Simulation summary

Task: estimate the GGA-PBE result for CoPtAl$_{2}$ (space group P4/mmm).
Answer: C$_{12}$ 164.9 GPa, C$_{13}$ 150.6 GPa, C$_{33}$ 250.2 GPa, C$_{44}$ 104.2 GPa, maximum site-projected spin moment 0.799 μ_B and VRH Poisson's ratio 0.336

Task: estimate the GGA-PBEsol result for NiAg (space group R-3m).
Answer: lowest zone-centre optic mode frequency (negative when imaginary) 114.8 cm-1

Q: What does PBE+U give for Pb$_{2}$HfTiO$_{6}$ (space group R3m)?
A: The average volume per atom is 13.7 A^3/atom.

Task: estimate the GGA-PBEsol result for AgReO4 (space group I41/a) (+3.6% biaxial strain in the (100) plane, other dimensions held).
Answer: E(ε) − E(0) 9.490 meV/atom and mean in-plane stress σ$_{∥}$ (positive = tensile) 3.235 GPa

Task: estimate the r²SCAN result for cubic strontium titanium oxide (remark: doubtful: it includes the strain energy of another functional's geometry).
Answer: ΔE (vs. R3m phase) 0.37 meV/atom

Task: estimate the GGA-PBE result for Pb$_{2}$SnTiO$_{6}$ (space group P4mm).
Answer: lowest zone-centre optic mode frequency (negative when imaginary) 23.88 cm-1, ε$_{∞}$ (isotropic average) 6.208, polarization-averaged long-wavelength refractive index 2.492 and n$_{e}$ − n$_{o}$ -0.099

Task: estimate the PBE+D3(BJ) result for In3GaSe4 (space group Pm).
Answer: calculated E$_{gap}$ 0.32 eV

Q: What does PET-OMat-S (machine-learned potential) give for HgCd$_{2}$SSe$_{2}$ (space group Imm2)?
A: The formation energy is -0.47 eV atom⁻¹.

Task: estimate the GGA-PBE result for Mn$_{6}$ZnGeC$_{2}$ (space group P4/mmm).
Answer: total magnetic moment per atom 0.76 Bohr magnetons per atom

Task: estimate the GGA-PBEsol result for RuCo (space group R-3m) (remark: not the ground state).
Answer: total magnetic moment per atom 0.44 Bohr magnetons per atom

Task: estimate the GGA-PBEsol result for TaVO5 (space group I4mm) (on the lattice of TaNbO5) (remark: doubtful: the gap is so narrow that the bands may be crossed or inverted).
Answer: calculated E$_{gap}$ 0.06 eV

Task: estimate the GGA-PBE result for NaFeN (space group P6$_{3}$mc) (+1% equibiaxial strain in (10-10)).
Answer: E(ε) − E(0) 1.232 meV/atom and mean in-plane stress σ$_{∥}$ (positive = tensile) 1.584 GPa

Q: What does PET-MAD-S 1.6 (machine-learned potential) give for ordered Ge$_{0.25}$Si$_{0.75}$ (space group R3m) (+4.5% equibiaxial strain in (0001))?
A: The average volume per atom is 22.2 A^3/atom.

Q: What does rigid-ion Morse (force field) give for scandium orthoaluminate (space group R3c) (-1.6% equibiaxial strain in (0001))?
A: The E(ε) − E(0) is 8.009 meV/atom and the mean in-plane stress σ$_{∥}$ (positive = tensile) is -8.133 GPa.

Q: What does HSE give for a sheet of ordered ZrS$_{1.5}$Se$_{0.5}$ (isotropic in-plane strain of -0.8%)?
A: The calculated minimum direct energy gap is 1.839 eV.

Q: What does GGA-PBEsol give for hcp Ag (space group P63/mmc)?
A: The lowest zone-centre optic mode frequency (negative when imaginary) is 72.68 cm-1.

Task: estimate the GGA-PBEsol result for InAlO$_{3}$ (space group R3c) (uniaxially strained by +2% along [1-100]).
Answer: E(ε) − E(0) 3.516 meV/atom and axial stress under uniaxial loading (tensile positive) 5.579 GPa

Task: estimate the GGA-PBE result for Cu$_{3}$Al (space group P4/mmm) (uniaxially strained by -4.5% along [001]).
Answer: lowest zone-centre optic mode frequency (negative when imaginary) 142.4 cm-1

Task: estimate the EAM (force field) result for NiFe (space group P-6m2) (uniaxially strained by -1.6% along [1-100]).
Answer: average volume per atom 10.6 A^3/atom
Experiment gives unstrained NiFe (P4/mmm) a volume of 11.49 Å³/atom (diffraction).

Task: estimate the r²SCAN result for α-quartz-type carbon dioxide.
Answer: ΔE (vs. P6422 phase) -171.4 meV/atom

Q: What does GGA-PBEsol give for YSc$_{2}$GaN$_{4}$ (space group R3m)?
A: The hole effective mass (harmonic mean over directions) is 0.651 m_e.

Q: What does GGA-PBE give for PtPdNi2Si4 (space group Pm) (-2% biaxial strain in the (001) plane)?
A: The average volume per atom is 13.5 A^3/atom.

Q: What does r²SCAN give for Ba2InTaO6 (space group Fm-3m) (remark: doubtful)?
A: The hole effective mass (harmonic mean over directions) is 1.387 m_e.

Task: estimate the GGA-PBE result for body-centered cubic molybdenum.
Answer: compression modulus 261 GPa
When Mo (Im-3m) is measured, the bulk modulus is 267 GPa.